Within PBE, IrCo12Ga2Sn (P4/mmm) is found to have a magnetic moment of 0.97 μB per atom.

Within SCAN, SrCoNO2 (No. 123) is found to have a density of states within about 0.2 eV of the Fermi energy of 0.353 states/eV per atom, a degree of spin polarisation around E_F of -4.12 % and a largest local magnetic moment (spin contribution) of 0.976 Bohr magnetons.

Within MACE-MPA-0 (machine-learned potential), Au2PdNiSi4 (No. 6) is found to have a lowest zone-center optical phonon frequency (negative if imaginary) of 29.57 cm-1.

InGa5N6 (No. 8) was studied in PBEsol, where its volume equals 12.0 Å³/atom.

Within PBEsol, CaTiMoO6 (No. 149) (-1% uniaxial deformation along [0001]) is found to have a volume of 12.4 Å³/atom.

Zn5Ge3O8 (Cm) (on the lattice of Sn5Ge3O8) was studied in HSE03, where its theoretical VBM–CBM gap equals 0.00 eV.

Within r²SCAN, a nanosheet of BN (strained +1% along both in-plane axes) is found to have a valence band maximum below the vacuum level of 6.07 eV.

Measurements on TiCu (amorphous) find a Young's modulus of 98.1 GPa. Within EAM (force field), TiCu (No. 166) (remark: doubtful: it relaxed to a cell whose proportions differ from the given one's by over 8%) is found to have a G_H of 29.03 GPa, a Young's modulus (Voigt–Reuss–Hill average) of 78.65 GPa, an elastic stiffness constant C11 of 159.9 GPa, an elastic stiffness constant C12 of 71.04 GPa, an elastic stiffness constant C13 of 51.65 GPa and an elastic stiffness constant C33 of 147.2 GPa.

Within MACE-MPA-0 (machine-learned potential), FeSi-type RuSi is found to have a volume of 13.2 Å³/atom.

Within LAK, Ti2GeO6 (C222) is found to have a directionally averaged hole effective mass (harmonic mean) of 2.286 mₑ.

Within PET-OMAD-S (machine-learned potential), Zn4SSe2Te (No. 38) is found to have a lowest zone-center optical phonon frequency (negative if imaginary) of 42.71 cm-1.

In the lab, Al2O3 (C2/m) shows a = 11.795, b = 2.91, c = 5.621 Å (powder, diffraction structure refinement, on the paper's own axes). In the lab, unstrained Al2O3 (θ, C2/m) shows a density of 3.69 g/cm³. θ-Al2O3 (C2/m) (-0.5% uniaxial strain along [010]) was studied in PBE, where its lattice parameter along the a axis equals 11.96 Å, its unit-cell edge length b equals 2.926 Å, its cell parameter along the c axis equals 5.670 Å, its density equals 3.517 g/cc, its average distance from each atom to its closest neighbor equals 1.801 Å and its shortest Al–neighbor distance in the first coordination shell equals 1.768 Å.

Within LDA, a nanosheet of TiSnS2Se2 is found to have a density of states within about 0.2 eV of the Fermi energy of 0.158 states/eV per atom.

Measurements on unstrained HfS2 (P-3m1) find a highest zone-centre phonon of 338 cm⁻¹ (Raman at room temperature). 1T-HfS2 (P-3m1) (+2% uniaxial strain along [11-20], other dimensions held) was studied in PET-OMat-S+D3(BJ) (machine-learned potential) (remark: without LO-TO splitting), where its maximum zone-center phonon frequency (no LO-TO splitting) equals 329 cm-1.

Mn6GaCuN2 (No. 225) was studied in PET-OMat-S (machine-learned potential) (remark: without LO-TO splitting), where its maximum zone-center phonon frequency (no LO-TO splitting) equals 617 cm-1.

Within PBEsol, MgZnO2 (No. 8) (-1% equibiaxial strain in (100)) (remark: doubtful) is found to have a directionally averaged hole effective mass (harmonic mean) of 1.033 mₑ.

Bi4AsTe4Cl (C2/m) was studied in PBE+D3(BJ), where its shortest As–neighbor distance in the first coordination shell equals 3.012 Å and its maximum first-shell bond length around arsenic equals 3.023 Å.

Within PBEsol, LaScGe (No. 139) (remark: without LO-TO splitting) is found to have a maximum zone-center phonon frequency (no LO-TO splitting) of 243 cm-1.

InWO3 (No. 221) (+1.5% uniaxial deformation along [001]) was studied in PBEsol, where its E(ε) − E(0) equals 2.861 meV atom⁻¹ and its uniaxial stress (tension positive) equals 4.687 GPa.

Pt3NiSi4 (Pm) was studied in PET-OMat-S (machine-learned potential), where its volume equals 14.5 Å³/atom.

NbTi3Si4 (Pm) was studied in PBEsol, where its density equals 4.945 g/cc, its average distance from each atom to its closest neighbor equals 2.473 Å, its lattice parameter along the a axis equals 4.985 Å, its unit-cell edge length b equals 3.639 Å, its cell parameter along the c axis equals 6.457 Å and its lattice parameter β (conventional cell) equals 90.01 deg.

Within r²SCAN, Ba4Bi3 (No. 220) (+0.75% equibiaxial strain in (111)) is found to have an E(ε) − E(0) of 0.486 meV atom⁻¹ and a direction-averaged in-plane stress σ_ip (positive for tension) of 0.293 GPa.

Within PBE+D3(BJ), SnGeSiN4 (Pm) (+1% uniaxial strain along [100], other dimensions held) (remark: doubtful) is found to have a directionally averaged hole effective mass (harmonic mean) of 3.026 mₑ.

Within SCAN, RbBiS2 (R-3m) is found to have a theoretical smallest direct gap of 1.923 eV.

Within PBEsol, TbYAl4 (No. 191) (-1.2% equibiaxial strain in (11-20)) is found to have a lattice parameter along the a axis of 4.488 Å, a cell parameter along the c axis of 6.839 Å, a density of 4.908 g/cc, an average distance from each atom to its closest neighbor of 2.755 Å, a shortest Tb–neighbor distance in the first coordination shell of 3.085 Å and a maximum first-shell bond length around terbium of 3.419 Å.

GeSi5C6 (P3m1) was studied in GFN1-xTB (tight binding), where its volume equals 11.4 Å³/atom.

Within r²SCAN, cubic Rb3Bi (Fm-3m) (-1.6% uniaxial strain along [110]) is found to have a volume of 45.3 Å³/atom.

InGaS2 (No. 123) was studied in r²SCAN, where its volume equals 20.2 Å³/atom.

Within PET-MAD-S 1.6 (machine-learned potential), Ru2Ni (No. 129) is found to have a volume of 12.5 Å³/atom.

Within r²SCAN+D3(BJ), Y2ReO5 (No. 85) is found to have a volume of 12.5 Å³/atom.

Within rVV10, SnGe3TeSe3 (No. 6) (+2.4% equibiaxial strain in (001)) is found to have a maximum first-shell bond length around tellurium of 2.855 Å.

Measurements on Na0.5Bi0.5TiO3 (alloy, R3c) find a refractive index of 2.346 (film, at 2066 nm, ellipsometry). Within PBEsol, NaBiTi2O6 (No. 146) (ε = +1.6% along [0001], all other strain components zero) is found to have a lowest zone-center optical phonon frequency (negative if imaginary) of 98.82 cm-1, an average high-frequency dielectric constant of 6.514, an isotropically averaged refractive index n(λ → ∞) of 2.552 and a birefringence n_∥ − n_⊥ relative to the optic axis of -0.235.